Computed values

[GGA-PBEsol] rutile-type ruthenium dioxide: ρ(300 K) = 39.2 uOhm cm; vs measured: resistivity = 35.2 μΩ cm (295 K)
[GGA-PBEsol] Ti2CuAl5 (#65): ρ(300 K) = 9.7 uOhm cm
[r²SCAN] AlRuAs (#129): ρ(300 K) = 46.0 uOhm cm
[GGA-PBEsol] Zr3Ga (#223): ρ(300 K) = 54.0 uOhm cm
[r²SCAN] V2W3N5 (#187): ρ(300 K) = 23.6 uOhm cm
[GGA-PBEsol] Sc3As2S (#164): ρ(300 K) = 19.9 uOhm cm
[GGA-PBEsol] ordered HfTa1.5Nb0.5N3 (#187): ρ(300 K) = 30.0 uOhm cm
[GGA-PBEsol] V2WRh (#123): ρ(300 K) = 56.6 uOhm cm
[r²SCAN] Ti3VC2 (#166): ρ(300 K) = 56.1 uOhm cm
[GGA-PBEsol] Ni2Sn3 (P-3m1), on the lattice of Ni2In3: ρ(300 K) = 31.3 uOhm cm
[GGA-PBEsol] Zr2AuAg (#47): ρ(300 K) = 21.8 uOhm cm
[r²SCAN] HfNb3C4 (#221): ρ(300 K) = 26.2 uOhm cm